{"compound": "GaB₄As₂P₂Sb", "space_group": "P1", "method": "DFT-r2SCAN", "density [g/cm³]": 4.891, "mean distance to the nearest neighbour [Å]": 2.067, "lattice constant a [Å]": 4.974, "lattice constant b [Å]": 6.036, "lattice constant c [Å]": 6.056, "mean distance from P to its 3 nearest neighbours [Å]": 1.991}
{"compound": "ScNbV₂P₂", "space_group": "I4mm", "method": "AM05", "remark": "doubtful: it includes the strain energy of another functional's geometry", "formation energy [eV per atom]": -1.05}
{"compound": "LaPdSi", "space_group": "I4₁md", "system": "+1.5% uniaxial deformation along [110]", "method": "DFT-HSE06", "volume [Å³ per atom]": 22.4}
{"compound": "Sc₇InN₈", "space_group": "Cmmm", "method": "DSH", "calculated smallest direct gap [eV]": 1.736}
{"compound": "Mo₂ZrN", "space_group": "Cmmm", "method": "rev-vdW-DF2", "remark": "doubtful: it includes the strain energy of another functional's geometry", "formation energy [eV per atom]": -0.53}
{"compound": "Al₄BP₅", "space_group": "R3m", "method": "rev-vdW-DF2", "calculated smallest direct gap [eV]": 1.123}
{"compound": "Mg₃AlGaS₆", "space_group": "R3m", "method": "OFR2", "volume [Å³ per atom]": 20.6}
{"compound": "Ti₄NO", "space_group": "P2/m", "system": "using the Ti₄CO cell parameters", "method": "MACE-MPA-0 (machine-learned potential)", "remark": "without LO-TO splitting", "highest zone-center phonon frequency [cm⁻¹]": 438}
{"compound": "CaAl2Si2-type BaCd₂As₂", "space_group": "P3̄m1", "system": "under an applied pressure of 0.5 GPa", "method": "DFT-r2SCAN", "lowest optical phonon at the zone centre (negative if imaginary) [cm⁻¹]": 57.77, "mean lattice thermal conductivity at 300 K [W/(m K)]": 3.772, "lattice thermal conductivity across the c axis at 300 K [W/(m K)]": 4.091, "lattice thermal conductivity along the c axis at 300 K [W/(m K)]": 3.133, "mean lattice thermal conductivity at 300 K with a single isotope of each element [W/(m K)]": 3.810, "measured": "BaCd2As2 (P-3m1) at ambient pressure: thermal conductivity = 2.8 W/(m K) (polycrystal, 300 K, less the electrons' part), thermal conductivity = 2.83 W/(m K) (polycrystal, 295 K, laser flash)"}
{"compound": "BiSAt", "space_group": "P2₁/m", "method": "HSE06+D3(BJ)", "calculated band gap [eV]": 1.72}
{"compound": "Zr₃Pd", "space_group": "Pm3̄n", "method": "PET-OMat-S (machine-learned potential)", "lowest optical phonon at the zone centre (negative if imaginary) [cm⁻¹]": 73.58}
{"compound": "Au2In", "space_group": "Fd-3m", "method": "PET-OMat-S (machine-learned potential)", "lowest optical phonon at the zone centre (negative if imaginary) [cm⁻¹]": -45.81}
{"compound": "Ba₄PTe₂I", "space_group": "I4/mmm", "method": "DFT-PBEsol", "remark": "doubtful", "mean electronic relative permittivity": 6.817, "long-wavelength refractive index (mean over directions)": 2.611}
{"compound": "LaYO2H2", "space_group": "P-4m2", "system": "2 + 2 superlattice", "method": "DFT (LDA)", "static dielectric constant": 16.2}
{"compound": "HfZrIn", "space_group": "P4/nmm", "method": "DFT-r2SCAN", "lattice constant a [Å]": 4.210, "lattice constant c [Å]": 7.827, "density [g/cm³]": 9.204, "mean distance to the nearest neighbour [Å]": 2.993, "shortest distance from Hf to its first shell of neighbours [Å]": 2.977, "longest distance from Hf to its first shell of neighbours [Å]": 3.346}
{"compound": "Sr₃PbSe₄", "space_group": "P4/mmm", "system": "+1% (001) biaxial strain", "method": "DFT-r2SCAN", "lattice constant a [Å]": 4.462, "lattice constant c [Å]": 12.49, "density [g/cm³]": 5.250, "mean distance to the nearest neighbour [Å]": 3.113, "shortest distance from Sr to its first shell of neighbours [Å]": 3.097, "longest distance from Sr to its first shell of neighbours [Å]": 3.155}
{"compound": "Zn₄SSe₂Te", "space_group": "Amm2", "method": "Stillinger-Weber (force field)", "shear modulus (Hill average) [GPa]": 34.15, "Young's modulus (Hill average) [GPa]": 89.63, "Poisson's ratio (Hill average)": 0.312, "longitudinal speed of sound in a polycrystal [km/s]": 4.955, "transverse speed of sound in a polycrystal [km/s]": 2.589, "elastic Debye temperature [K]": 300.7}
{"compound": "BaMgZn2", "space_group": "Fm-3m", "method": "DFT-r2SCAN", "volume [Å³ per atom]": 25.7}
{"compound": "MoGe2", "space_group": "P6222", "method": "MS0", "remark": "doubtful: so small a gap may close between the k-points", "calculated band gap [eV]": 0.03, "measured": "MoGe2 (phase not stated): band gap = 0 eV (metallic, no gap)"}
{"compound": "AgAl₃As₂Se₂", "space_group": "P4̄m2", "method": "DFT-PBEsol", "elastic Debye temperature [K]": 282.0}
{"compound": "InGa₃Te₃S", "space_group": "P3m1", "method": "PET-OMAD-S+D3(BJ) (machine-learned potential)", "lowest optical phonon at the zone centre (negative if imaginary) [cm⁻¹]": 23.42}
{"compound": "WAgGa", "space_group": "P4/nmm", "method": "DFT-HSE06", "formation energy [eV per atom]": 0.09}
{"compound": "Rb2TaSBr5", "space_group": "I4mm", "method": "r2SCAN+rVV10", "formation energy [eV per atom]": -1.71}
{"compound": "Lu3RhNi2", "space_group": "P4/mmm", "method": "SevenNet-l3i5 (machine-learned potential)", "volume [Å³ per atom]": 18.4}